Formula	Space group	experimental value	Method	Result
CoCmO3	R-3c	-	r2SCAN+U shifted to the HSE06 gap	index of refraction at 589 nm for light polarized perpendicular to the c-axis 2.65; n (E ∥ c, λ = 589 nm) 2.57
Ga2CrVO6	R3	-	r2SCAN+U	abs(CQ) for V 11.3 MHz; highest V NQR frequency 2.43 MHz
CrSb2F	I4/mmm	-	HSE	calculated Eg 0.00 eV
K3Zr(SO4)F5·H2O	P2_1/c	-	r²SCAN	electron density-of-states effective mass 20 m_0; effective conduction band density of states (300 K) 2.3e+21 cm^-3; energy difference between the first and second conduction bands 0.00 eV; valence-band density-of-states effective mass 30 m_0; effective density of states in the valence band at 300 K 4.1e+21 cm^-3; energy offset between the first and second valence bands 0.00 eV
C15H9ClO2	P-1	-	r2SCAN+rVV10	E_f -0.13 eV/atom
Ti3VC3	Cmcm	-	r²SCAN	average QTAIM charge of Ti 1.63 e; average QTAIM charge of V 0.91 e; average QTAIM charge of C -1.93 e
sodium indium tungstate	P2/c	volume = 12.27 Å³/atom (diffraction)	r²SCAN	mean atomic volume 12.3 A^3/atom
ZnNiFeF6	P4_2nm	-	r2SCAN+U shifted to the HSE06 gap	index of refraction at 589 nm for light polarized perpendicular to the c-axis 1.55; n (E ∥ c, λ = 589 nm) 1.58